[r2SCAN] Na3AgO2 (Ibam): rigidity modulus = 31 GPa, Young's modulus E = 80 GPa
[PBEsol] Sc4Sb3S (Cmmm): rigidity modulus = 44 GPa, Young's modulus E = 112 GPa
[r2SCAN] cubic germanium telluride (Fm-3m): rigidity modulus = 46 GPa, Young's modulus E = 106 GPa [observed: GeTe (R3m): shear modulus = 23.4 GPa (ultrasonic pulse-echo time of flight); GeTe (rhombohedral, R3m): Young's modulus = 58.5 GPa (ceramic, 300 K, derived from ultrasonic sound velocities)]
[r2SCAN+rVV10] Li3CuV4O12 (C2): rigidity modulus = 15 GPa, Young's modulus E = 39 GPa
[r2SCAN] Zr5Zn4 (P6_3/mcm): rigidity modulus = 48 GPa, Young's modulus E = 125 GPa
[r2SCAN+rVV10] germanium ditelluride (P2_1/c): rigidity modulus = 8 GPa, Young's modulus E = 19 GPa
[r2SCAN] HfZr2O (C2/c): rigidity modulus = 71 GPa, Young's modulus E = 184 GPa
[r2SCAN+D4] Cd(C5H3O2N2)(N3) (P2_1/c): rigidity modulus = 4 GPa, Young's modulus E = 12 GPa
[r2SCAN] Nb5Ir (Cmmm): rigidity modulus = 84 GPa, Young's modulus E = 222 GPa
[r2SCAN] Ta4Al5 (I4/mmm): rigidity modulus = 89 GPa, Young's modulus E = 224 GPa
[r2SCAN] BaGdCuO2(BO3) (P4bm): rigidity modulus = 64 GPa, Young's modulus E = 163 GPa
[r2SCAN] Mn3Co4Al (P4/mmm): rigidity modulus = 124 GPa, Young's modulus E = 310 GPa
[r2SCAN+rVV10] Ga3AlSe4 (P6_3mc): rigidity modulus = 19 GPa, Young's modulus E = 48 GPa
[r2SCAN] CaTi4O9 (P4/n): rigidity modulus = 45 GPa, Young's modulus E = 100 GPa
[r2SCAN] Cd4Ge2O7(O3) (Imm2): rigidity modulus = 13 GPa, Young's modulus E = 37 GPa
[r2SCAN+rVV10] Cd4Te3Se (P-43m): rigidity modulus = 14 GPa, Young's modulus E = 37 GPa